Computed values

## SrLiSbS3 (P21/c), Co_Li, 1 in 4
PBE results
total magnetization of the cell: 2 μ_B
highest spin magnetic moment among all atomic sites: 1.711 μ_B

## Cu3MgS2Se2 (P3m1), Ag_Mg, 1 in 4
PBEsol results
mean density of states in a window of roughly ±0.4 eV centred on E_F: 0.625 states/eV per atom

## TaTe2 (P63/mmc), isolated sheet, 1 layer
rSCAN results
mean density of states in a window of roughly ±0.2 eV centred on E_F: 0.932 states/eV per atom

## CoZrH3 (Cmcm), Ni_Co, 12.5% Ni
PBEsol results
length of lattice vector a: 3.506 Å
unit cell dimension b: 10.30 Å
lattice parameter c: 4.232 Å
mean distance between the dopant and its 4 nearest neighbours: 1.732 Å
relative change in volume per atom: 0.156 %

## cubic SrF2
HSE06@PBE results
theoretical bandgap: 8.85 eV

## zinc-blende ZnS (F-43m)
PBEsol results
average volume per atom: 19.2 Å3/atom
measured: volume = 19.78 Å³/atom (diffraction)

## ThCr2Si2-type Rh2BaAs2
r²SCAN results
mean density of states in a window of roughly ±0.4 eV centred on E_F: 0.599 states/eV per atom

## LuLa2Cs3S6 (C2/m)
PBEsol results
bulk elastic modulus: 42 GPa

## InScN2 (Pmn21), Va_Sc⁰, 32-atom cell
HSEsol results
theoretical ε(lowest unoccupied) − ε(highest occupied): 0.745 eV
total magnetization of the cell: 3 μ_B
highest spin magnetic moment among all atomic sites: 0.702 μ_B

## zinc-blende ZnSe (F-43m), (110) surface, 13.9 Å film
PBEsol results
⟨d_NN⟩: 2.410 Å
film thickness measured between the outermost atomic centers: 12.31 Å
separation of the closest pair of atoms: 2.377 Å

## Na3LiNb4O12 (R3)
rSCAN results
remark: doubtful: it includes the strain energy of another functional's geometry
enthalpy of mixing ΔH_mix from the R3c end members LiNbO3 and NaNbO3: 12.51 meV/atom

## Nb2Cr2CN (P4mm), (110) surface, 8.6 Å film
PBEsol results
remark: doubtful
electron work function: 4.21 eV

## In5P4As (Cm)
PBE results
length of lattice vector a: 7.355 Å
unit cell dimension b: 4.246 Å
lattice parameter c: 17.50 Å

## VTiGeSi3 (C2), (100) face, 8.3 Å film
PBE+rVV10L results
electron work function: 4.37 eV

## MoWTaP3 (Amm2)
PBEsol results
mean density of states in a window of roughly ±0.2 eV centred on E_F: 0.416 states/eV per atom
Voigt–Reuss–Hill shear modulus: 141.2 GPa
VRH Young's modulus: 353.1 GPa

## SnPbTe2 (C2/m), (010) face, 4.6 Å film
r2SCAN+rVV10 results
electron affinity: 3.67 eV